Calculated properties

We ran SCAN+rVV10 on an O_i× center in BaYSe2F in P4/mmm, #123 (simulation box of 30 atoms) and found that its calculated widest gap near the Fermi level is 2.169 eV and its calculated gap between filled and empty levels is 2.169 eV. We ran mBJ on K substituting for Ba in Ba2HfZrO6 in Fm-3m (1 in 8) and found that its calculated widest gap near the Fermi level is 4.581 eV and its calculated gap between filled and empty levels is 0.000 eV. When Bi substituting for Si in orthorhombic BeSiN2 in Pna21 (1 in 16) is calculated with HSEsol, the calculated widest gap near the Fermi level is 2.612 eV, the calculated gap between filled and empty levels is 1.351 eV, the net spin moment of the cell is 1 μB and the largest spin moment on one atom is 0.196 μB. We ran HSE06 on chalcopyrite magnesium silicon arsenide in I-42d, #122 and found that its calculated widest gap near the Fermi level is 1.816 eV and its calculated gap between filled and empty levels is 1.816 eV. Experiment gives MgSiAs2 (I-42d) a band gap of 1.83 eV. When an atomically thin sheet of Sb2SSeTe is calculated with LDA, the calculated widest gap near the Fermi level is 0.566 eV and the calculated gap between filled and empty levels is 0.566 eV. When a Va_Li× center in rubidium lithium tungsten oxide RbLiWO4 in I-4, #82 (simulation box of 28 atoms) is calculated with rVV10, the calculated widest gap near the Fermi level is 4.624 eV and the calculated gap between filled and empty levels is 0.000 eV. When a Cs_K center in ordered K0.5Na0.5CdSb in P-3m1, #164 (1 of 4 replaced) is calculated with HSE06, the calculated widest gap near the Fermi level is 0.539 eV and the calculated gap between filled and empty levels is 0.539 eV. When ordered In0.625Al0.375P in Cm, #8 is calculated with r²SCAN, the calculated widest gap near the Fermi level is 1.712 eV and the calculated gap between filled and empty levels is 1.712 eV. We ran LDA on a Va_Pb× center (site 3 of 3) in ordered PbS0.625Se0.375 in P2/m, #10 (simulation box of 32 atoms) and found that its calculated widest gap near the Fermi level is 0.421 eV and its calculated gap between filled and empty levels is 0.000 eV. When a Co_In center (site 2 of 2) in ε-indium monoselenide (1 of 16 replaced) is calculated with HSE06+D3(BJ), the calculated widest gap near the Fermi level is 0.653 eV, the calculated gap between filled and empty levels is 0.048 eV, the net spin moment of the cell is 2 μB and the largest spin moment on one atom is 2.429 μB. In the lab, undoped InSe (P-6m2) shows a band gap of 1.31 eV (4 K, near-band-edge photoluminescence peak). We ran r²SCAN on a Sr_La center (site 2 of 2) in lanthanum yttrium scandium oxide La2YScO6 in Pm, #6 (1 of 8 replaced) (remark: doubtful: the cell isn't fully relaxed) and found that its calculated widest gap near the Fermi level is 4.175 eV and its calculated gap between filled and empty levels is 0.000 eV. We ran r²SCAN0 on cubic perovskite barium zirconate and found that its calculated widest gap near the Fermi level is 5.857 eV and its calculated gap between filled and empty levels is 5.857 eV. In experiments on BaZrO3 (Pm-3m), the band gap is 5.0 eV (perovskite, powder, optical spectroscopy).